Calculated properties

Calculations on Ti$_{5}$In$_{2}$N$_{3}$ (space group R-3m) with r2SCAN meta-GGA yield a density of states within about 0.2 eV of the Fermi energy of 0.569 states/eV per atom. With r2SCAN meta-GGA, we obtain for ordered Ta$_{0.5}$Nb$_{0.5}$Co$_{2}$Mo (space group P-4m2) (+1.5% biaxial strain in the (001) plane) a density of states within about 0.2 eV of the Fermi energy of 1.296 states/eV per atom, an E$_{strain}$ of 3.243 meV atom⁻¹ and an average in-plane stress (tensile positive) of 3.119 GPa. As measured, UGeS (P4/nmm) has an ordered moment of 1.3 μB (ZrSiS type, for U). Calculations on UGeS (space group P4/nmm) with PBEsol+SOC yield a density of states within about 0.2 eV of the Fermi energy of 1.637 states/eV per atom, a max. atomic spin moment m$_{s}$ of 1.314 μ_B and a largest absolute orbital contribution to an atom's magnetic moment of 1.729 μ_B. With HSE03, we obtain for VRuIrSi$_{3}$ (space group Pmm2) a density of states within about 0.2 eV of the Fermi energy of 0.499 states/eV per atom. Calculations on Ti$_{6}$RuTeSe (space group P-6) (on the lattice of Zr6RuTeSe) with revTPSS yield a density of states within about 0.2 eV of the Fermi energy of 1.240 states/eV per atom. With DFT (PBEsol), we obtain for BaSiF (space group R-3m) a density of states within about 0.2 eV of the Fermi energy of 0.263 states/eV per atom. With HSE06 hybrid DFT, we obtain for In$_{3}$Au$_{2}$Co$_{2}$Sb$_{3}$ (space group P3m1) a density of states within about 0.2 eV of the Fermi energy of 0.370 states/eV per atom, a Hill shear modulus of 24.46 GPa, a polycrystalline Young's modulus (Hill) of 67.22 GPa, an elastic stiffness coefficient c$_{11}$ of 126.9 GPa, an elastic stiffness coefficient c$_{12}$ of 83.35 GPa and an elastic stiffness coefficient c$_{13}$ of 69.78 GPa. Calculations on AgIn$_{8}$ (space group I4/mmm) (at 4 GPa) with r2SCAN meta-GGA yield a density of states within about 0.2 eV of the Fermi energy of 0.386 states/eV per atom. In experiments on CrB2 (P6/mmm), the ordered moment is 0.5 μB (hexagonal C32 (AlB2-type), single crystal, for Cr, neutron scattering). With LDA (VWN), we obtain for AlB2-type chromium diboride (space group P6/mmm) a density of states within about 0.2 eV of the Fermi energy of 0.876 states/eV per atom, an average Fermi velocity of 2.777 10⁵ m/s, a spin polarization around the Fermi energy of 39.54 % and a max. atomic spin moment m$_{s}$ of 0.336 μ_B. Calculations on C54 TiGe2 (space group Fddd) (+1% uniaxial strain along [100]) with r2SCAN+rVV10 yield a density of states within about 0.2 eV of the Fermi energy of 0.327 states/eV per atom, an E$_{strain}$ of 1.020 meV atom⁻¹ and a uniaxial stress (tension positive) of 2.145 GPa. With WC, we obtain for TiNiCo$_{2}$ (space group P4/mmm) (at 5 GPa) a density of states within about 0.2 eV of the Fermi energy of 1.057 states/eV per atom, an average Fermi velocity of 2.309 10⁵ m/s, a spin polarization around the Fermi energy of -25.89 % and a max. atomic spin moment m$_{s}$ of 0.736 μ_B. Calculations on beta-ditantalum nitride (+1.5% biaxial strain in the (0001) plane, other dimensions held) with rSCAN yield a density of states within about 0.2 eV of the Fermi energy of 0.336 states/eV per atom. With DFT-LDA, we obtain for IrNi (space group Pm-3m) a density of states within about 0.2 eV of the Fermi energy of 1.146 states/eV per atom and an average Fermi velocity of 4.106 10⁵ m/s. Calculations on V4ZnC2As (space group P-6m2) (-0.75% uniaxial strain along [11-20]) with r2SCAN+D3(BJ)-ATM yield a density of states within about 0.2 eV of the Fermi energy of 0.505 states/eV per atom, an E$_{strain}$ of 0.566 meV atom⁻¹ and a uniaxial stress (tension positive) of -2.195 GPa. With r2SCAN meta-GGA, we obtain for La3Cu2Li4 (space group C2/m) a density of states within about 0.2 eV of the Fermi energy of 0.723 states/eV per atom. With r2SCAN+rVV10, we obtain for Sc$_{2}$LiCu$_{2}$ (space group I4/mmm) a density of states within about 0.2 eV of the Fermi energy of 0.422 states/eV per atom.